Simulation summary

When Fe2PtPdGe2 in P4mm is calculated with rSCAN, the density of states N(E) averaged over approximately EF ± 0.4 eV is 0.590 states/eV per atom, the spin polarization near the Fermi level is -61.02 % and the largest local magnetic moment (spin contribution) is 2.294 μ_B.
When WV4 in I4/m is calculated with LDA, the density of states N(E) averaged over approximately EF ± 0.4 eV is 1.395 states/eV per atom.
We ran GAM on ordered Ta0.5Nb0.5Au4Ag in P4/mmm (superlattice with 2/2 periodicity) and found that its density of states N(E) averaged over approximately EF ± 0.4 eV is 0.511 states/eV per atom.
We ran PBEsol on ordered Ba0.5Ca0.5Mg0.75Cd0.25 in Fmmm (superlattice with 1/1 periodicity) and found that its density of states N(E) averaged over approximately EF ± 0.4 eV is 0.849 states/eV per atom.
When MgCdY6Al4 in P4/mmm (2 + 2 superlattice) is calculated with PBEsol, the density of states N(E) averaged over approximately EF ± 0.4 eV is 0.586 states/eV per atom.
When AgCu2I2Br2 in Cmm2 (superlattice with 1/1 periodicity) is calculated with r2SCAN (remark: doubtful: the average over energy may be far from the value at the Fermi level itself, and can even change the other way), the density of states N(E) averaged over approximately EF ± 0.4 eV is 0.807 states/eV per atom.
When SnSb in Pmna (superlattice with 2/2 periodicity) is calculated with PBEsol, the density of states N(E) averaged over approximately EF ± 0.4 eV is 0.475 states/eV per atom.
When Zr4RhCu in Cmmm is calculated with r2SCAN, the density of states N(E) averaged over approximately EF ± 0.4 eV is 0.620 states/eV per atom.
We ran AM05 on YGe3 in Cmcm and found that its density of states N(E) averaged over approximately EF ± 0.4 eV is 0.329 states/eV per atom.
We ran r2SCAN on HfTiGe in P4/nmm and found that its density of states N(E) averaged over approximately EF ± 0.4 eV is 0.723 states/eV per atom.
We ran LDA on FeNiCo6Al4 in Pmmm (1 + 1 superlattice) and found that its density of states N(E) averaged over approximately EF ± 0.4 eV is 0.755 states/eV per atom, its spin polarization near the Fermi level is -30.79 % and its largest local magnetic moment (spin contribution) is 2.716 μ_B.
When CaCuAuSn2 in P2/m (superlattice with 1/1 periodicity) is calculated with optB88-vdW, the density of states N(E) averaged over approximately EF ± 0.4 eV is 0.380 states/eV per atom.
We ran PBEsol on Ba2Pt2InSnGe4 in P4mm (superlattice with 1/1 periodicity) and found that its density of states N(E) averaged over approximately EF ± 0.4 eV is 0.351 states/eV per atom, its VRH shear modulus G is 35.26 GPa, its VRH Young's modulus is 92.28 GPa, its νH is 0.308, its longitudinal wave velocity of the polycrystalline aggregate is 3.843 km s⁻¹ and its transverse wave speed cT in a polycrystalline solid is 2.022 km s⁻¹.
We ran PBEsol on L12 ZrIr3 in Pm-3m and found that its density of states N(E) averaged over approximately EF ± 0.4 eV is 0.723 states/eV per atom.
When VAu2 in Immm is calculated with rMS-RPBEl, the density of states N(E) averaged over approximately EF ± 0.4 eV is 0.648 states/eV per atom, the spin polarization near the Fermi level is 56.05 % and the largest local magnetic moment (spin contribution) is 1.885 μ_B.
We ran PBEsol on ordered Ba0.5Sr0.5AuP in I-4m2 (superlattice with 1/1 periodicity) and found that its density of states N(E) averaged over approximately EF ± 0.4 eV is 0.291 states/eV per atom.
When Ba8PbGeP2 in P4/mmm (superlattice with 2/2 periodicity) is calculated with r²SCAN+SOC, the density of states N(E) averaged over approximately EF ± 0.4 eV is 0.536 states/eV per atom.
When ordered Co2Zr0.5Ti0.5Si2 in Pmmn (superlattice with 2/2 periodicity) is calculated with r2SCAN, the density of states N(E) averaged over approximately EF ± 0.4 eV is 0.522 states/eV per atom.
When HfZrCu2Sn4 in P4mm is calculated with optB88-vdW, the density of states N(E) averaged over approximately EF ± 0.4 eV is 0.433 states/eV per atom.
We ran PBEsol on Zr2Ta2FeCo in P422 (2 + 2 superlattice) and found that its density of states N(E) averaged over approximately EF ± 0.4 eV is 1.181 states/eV per atom.
When Hf6GeBi2 in P-6 is calculated with TPSS, the density of states N(E) averaged over approximately EF ± 0.4 eV is 0.672 states/eV per atom.
We ran PBEsol on Cu2PdAuSn2 in I4mm (superlattice with 1/1 periodicity) and found that its density of states N(E) averaged over approximately EF ± 0.4 eV is 0.318 states/eV per atom and its highest Γ-point phonon frequency of the simulation cell is 197.8 cm⁻¹.
We ran r2SCAN on Sc2IrNi in Fm-3m and found that its density of states N(E) averaged over approximately EF ± 0.4 eV is 0.525 states/eV per atom.
We ran r2SCAN on ordered In0.25Ga0.25Al0.5Sb0.5As0.5 in P2 (superlattice with 1/1 periodicity) and found that its density of states N(E) averaged over approximately EF ± 0.4 eV is 0.334 states/eV per atom.
We ran LDA on ordered Co2FeAl0.5Ga0.5 in Pmmn (superlattice with 2/2 periodicity) and found that its density of states N(E) averaged over approximately EF ± 0.4 eV is 0.662 states/eV per atom, its spin polarization near the Fermi level is -33.39 %, its VRH shear modulus G is 104.5 GPa, its VRH Young's modulus is 272.4 GPa, its largest local magnetic moment (spin contribution) is 2.658 μ_B and its magnetocrystalline anisotropy energy (positive for an easy axis) is 0.000 meV per atom.
When SiTe2 in Pa-3 is calculated with r2SCAN, the density of states N(E) averaged over approximately EF ± 0.4 eV is 0.554 states/eV per atom.
In experiments on InAs (F-43m), the shear modulus is 29.5 GPa (isotropic average of measured elastic constants) and the Young's modulus is 74 GPa. We ran PBEsol on rock salt InAs and found that its density of states N(E) averaged over approximately EF ± 0.4 eV is 0.523 states/eV per atom, its VRH shear modulus G is 28.42 GPa, its VRH Young's modulus is 75.37 GPa, its elastic constant C11 is 151.8 GPa, its elastic constant C12 is 32.48 GPa and its elastic constant C44 is 16.42 GPa.
When HfPdRuCu in P4/mmm (superlattice with 1/1 periodicity) is calculated with HSE06, the density of states N(E) averaged over approximately EF ± 0.4 eV is 0.392 states/eV per atom.
We ran r2SCAN on B2 RuSi and found that its density of states N(E) averaged over approximately EF ± 0.4 eV is 0.132 states/eV per atom.
We ran LDA on B2 RhAl in Pm-3m and found that its density of states N(E) averaged over approximately EF ± 0.4 eV is 0.336 states/eV per atom.
We ran PBEsol on NbVCr4 in Pmma (2 + 2 superlattice) and found that its density of states N(E) averaged over approximately EF ± 0.4 eV is 1.195 states/eV per atom.
When TlInSb4 in P6/mmm (superlattice with 2/2 periodicity) is calculated with PBEsol, the density of states N(E) averaged over approximately EF ± 0.4 eV is 0.501 states/eV per atom.